Computed values

Crystal & Functional & Average DOS within approximately ±0.2 eV of the Fermi level [states/eV per atom] & Average band velocity magnitude at E$_F$ [10⁵ m/s] & Degree of spin polarisation around E$_F$ [%] & Maximum spin magnetic moment on a single atom [μ_B] & measured \\
\hline
beta-Co & PBE & 1.126 & 3.829 & -73.61 & 1.694 & Co (cubic close-packed (fcc), nanocrystalline, Fm-3m): ordered moment = 1.8 μB (film, 21.6 nm, for Co, 300 K, SQUID magnetometry) \\